{"formula": "Li2BaMg2Si2", "sg": "R-3m", "experiment": "volume 22.52 Å³/atom (293 K, diffraction)", "xc": "SOGGA", "cell volume per atom [Å3/atom]": 21.7}
{"formula": "Rb4SSe", "sg": "P4/mmm, tetragonal", "xc": "PET-MAD-S 1.6+D3(BJ) (machine-learned potential)", "cell volume per atom [Å3/atom]": 40.0}
{"formula": "YRuP", "sg": "P-62m", "xc": "PBEsol", "cell volume per atom [Å3/atom]": 16.5}
{"formula": "MoTaW4", "sg": "Pm, monoclinic", "xc": "PET-OMAD-S (machine-learned potential)", "cell volume per atom [Å3/atom]": 15.9}